First-principles data

Crystal; Symmetry; System; expt.; Method; Remark; Result
InGaO3; -; (100) film, about 13 Å thick (on the ordered crystal's own axes); -; HSE06@PBE; -; calculated band gap 3.41 eV
Ni2GeSi; Pmc21; (010) surface, 16.9 Å film; -; DFT (PBEsol); -; surface energy 2.25 J/m²
Zn2HfSnO6; R3; Ag-for-Zn substitution (site 1 of 2), sublattice concentration 1/8; -; DFT (PBE); -; "net spin moment of the cell 1 μB; largest spin moment on one atom 0.365 μB"
(0 1 0) MnP-type cobalt arsenide surface; -; 5.1 Å thick film; -; DFT (PBEsol); -; surface energy 1.64 J/m²
ordered InAs0.6Sb0.4; Cm; Hg-for-In substitution (site 2 of 5), dopant: Hg, 20%; -; DFT (PBE); -; "lattice constant a 14.97 Å; lattice constant b 4.441 Å; lattice constant c 11.08 Å; mean distance from the doped site to its 4 nearest neighbours 2.703 Å; change in volume per atom -0.378 %"
(1 1 0) rock salt NaCl surface; -; 15.8 Å thick film; NaCl (Fm-3m): electron affinity = 0.5 eV (single crystal, from Ag vacuum threshold minus Ag contact barrier, internal photoemission threshold); HSEsol; -; electron affinity 1.61 eV
HfTaTe4; P2/m; sheet, thickness 1 layer; -; optB88-vdW; doubtful: it includes the strain energy of another functional's geometry; energy of formation -0.42 eV per atom
FeB-type MnB; Pnma; (001) surface, 8.2 Å film; -; DFT (PBE); -; work function 4.78 eV
AuCdSn8; C222; -; -; DFT (PBEsol); -; "lattice constant a 6.612 Å; lattice constant b 11.80 Å; lattice constant c 6.589 Å; density 8.136 g/cm³; mean distance to the nearest neighbour 2.879 Å; shortest distance between two atoms 2.856 Å"
akimotoite (magnesium metasilicate); R-3; neutral Si antisite on the Mg site, 40 atoms per supercell, pure elements as reference; -; SevenNet-0 (machine-learned potential); -; defect formation energy 5.10 eV
α-stannous oxide; -; sheet, N = 3 layers; SnO (P4/nmm): ionisation energy = 4.65 eV (film, p-type, measured in air, photoelectron spectroscopy in air); rev-vdW-DF2; -; ionization potential 4.54 eV
PbSn; F-43m; neutral Pb vacancy, 32-atom cell; -; RPBE; doubtful; density of states within about 0.4 eV of the Fermi level 0.474 states/eV per atom
demicheleite-(Cl) (bismuth sulfide chloride); -; -; a = 7.7, b = 4, c = 9.87 Å (diffraction, on the paper's own axes); PBE+D3(BJ); -; "lattice constant a 7.784 Å; lattice constant b 3.995 Å; lattice constant c 9.773 Å"
Ga4SbAs2P; P-42m; -; -; DFT-LDA; -; "highest zone-centre vibration of the computed cell 334.2 cm⁻¹; energy of mixing from Ga4As3P and Ga4Sb3P in the P-43m structure 19.30 meV/atom"
Hf2RuNi; P4/mmm; -; -; DFT (PBE); without LO-TO splitting; top optical phonon 182 cm⁻¹
copper aluminate spinel; -; -; a = 8.09 Å (H1_1 (spinel type), diffraction); DFT (PBEsol); -; lattice constant a 8.084 Å